| formula | space group | case | functional | result | experimental value |
|---|---|---|---|---|---|
| In₂Hf₃ | R-3m | at 2 GPa | rSCAN | calculated band gap 0.00 eV | - |
| PdFeHf₂P₂ | P-4m2 | - | PET-OMat-S (machine-learned potential) | volume per atom 16.7 Å³/atom | - |
| Al₃PtIr₂ | Cmmm | - | PBEsol | lowest optical-branch frequency at the BZ center (negative for an imaginary mode) 88.12 cm-1 | - |
| Pt3Se2 | R32 | - | HSE06 | c33 229.3 GPa; c44 19.20 GPa; Poisson's ratio νH in the Hill approximation 0.386; polycrystalline longitudinal sound velocity 3.600 km/s; aggregate shear-wave velocity VS 1.552 km/s; Debye characteristic temperature from elastic data 196.9 K | - |
| TaHfVO₆ | P4₂nm | - | r2SCAN | formation enthalpy -3.26 eV atom⁻¹ | - |
| CuCN2 | R-3m | -3% uniaxial strain along [0001] | TM | volume per atom 10.0 Å³/atom | unstrained CuCN2 (Cmcm): volume = 10.86 Å³/atom (diffraction) |
| CuZr2Sb3 | P-4m2 | - | HSE06 | electronic DOS in a window of about ±0.2 eV centered on the Fermi energy 0.289 states/eV per atom; Hill-averaged shear modulus GH 52.01 GPa; Young's modulus E in the Hill approximation 132.9 GPa; c11 157.4 GPa; c12 74.39 GPa; c13 65.15 GPa | - |
| ZrTiSi3 | Cmmm | - | r2SCAN | electronic DOS in a window of about ±0.2 eV centered on the Fermi energy 0.452 states/eV per atom | - |
| In2GaBNP3 | P1 | - | HSE06 | calculated band gap 0.78 eV | - |
| PdGaAu₂Zr₈ | P422 | - | r2SCAN | formation enthalpy -0.45 eV atom⁻¹ | - |
| GaIn₆N₇ | R3 | uniaxially strained by -1.2% along [1-100] | PBEsol | volume per atom 14.8 Å³/atom | - |
| Ga₂Ni₄La₃ | C2/m | - | HSE06 | electronic DOS in a window of about ±0.2 eV centered on the Fermi energy 0.521 states/eV per atom | - |
| GaIn₃P₃As | Amm2 | - | r2SCAN | ρ_calc 4.839 g/cm^3; average nearest-neighbor distance ⟨dNN⟩ 2.493 angstrom; a-axis lattice constant 4.129 angstrom; b-axis lattice constant 8.266 angstrom; c lattice constant 11.70 angstrom; average of the 4 shortest interatomic distances from the Ga site 2.442 angstrom | - |
| Ga₂Mo₂C | P6₃/mmc | uniaxially strained by -1.6% along [0001] | WC | electronic DOS in a window of about ±0.2 eV centered on the Fermi energy 0.431 states/eV per atom | - |
| Ti2Co4IrPt | P4/mmm | - | LDA | electronic DOS in a window of about ±0.2 eV centered on the Fermi energy 1.079 states/eV per atom | - |
| Co₂RuTa | P4/mmm | uniaxially strained by +1.2% along [100] | LDA | calculated band gap 0.00 eV | - |
| Ca₂Si₃O₈ | C2/m | +0.5% equibiaxial strain in (001) | PBEsol | volume per atom 10.5 Å³/atom | - |
| Pb₂HfBaO₆ | P4mm | - | r2SCANh | calculated Eg^dir 2.491 eV | - |
| NiPt₂Co | P4/mmm | - | PBEsol | formation enthalpy -0.10 eV atom⁻¹ | - |
| CuAuSn | R-3m | - | SOGGA11 | volume per atom 19.8 Å³/atom | - |
| MnCoFe | Pnma | uniaxially strained by +1% along [010] | MEAM (force field) | strain energy Es 0.761 meV per atom; uniaxial tensile stress (negative in compression) 2.087 GPa | - |
| α-tungsten(VI) chloride | - | - | HLE17 | calculated Eg^dir 1.918 eV | - |
| chalcopyrite CGSe | - | +1.6% biaxial strain in (110), no Poisson relaxation | PBEsol | strain energy Es 5.391 meV per atom; average in-plane stress (tensile positive) 2.468 GPa | - |
| orthorhombic NiTiSi | Pnma | uniaxially strained by +2% along [100] | r2SCAN | volume per atom 13.1 Å³/atom | unstrained NiTiSi (Pnma): volume = 13.19 Å³/atom (diffraction) |
| Co5Pd | P-3m1 | - | EAM (force field) | volume per atom 11.9 Å³/atom | - |
| Mn2SeTe | Pmmn | on the lattice of Cd2SeTe | HSE06 | net magnetization 2.50 Bohr magnetons per atom | - |
| Hf3MoC4 | I4/mmm | - | HSE06 | calculated band gap 0.00 eV | - |
| orthorhombic BaSi2 | Pnma | -1.5% biaxial strain in the (010) plane | PBEsol | calculated band gap 0.57 eV | unstrained BaSi2 (Pnma): band gap = 1.3 eV |
| MgHg2ZnTe4 | P-4m2 | on the lattice of CdHg2ZnTe4 | HSE12 | calculated band gap 1.39 eV | - |
| TiPt7 | Fm-3m | - | TPSS | electronic DOS in a window of about ±0.2 eV centered on the Fermi energy 1.048 states/eV per atom | - |
| Al₅Co₆Ti | Cmmm | - | SevenNet-l3i5 (machine-learned potential) | Hill-averaged shear modulus GH 73.24 GPa; Young's modulus E in the Hill approximation 191.4 GPa; Poisson's ratio νH in the Hill approximation 0.307; polycrystalline longitudinal sound velocity 6.488 km/s; aggregate shear-wave velocity VS 3.423 km/s; Debye characteristic temperature from elastic data 499.4 K | - |
| Nb₂SrS₆ | P-31m | - | PBEsol | optical constant k at λ = 193 nm 1.403 | - |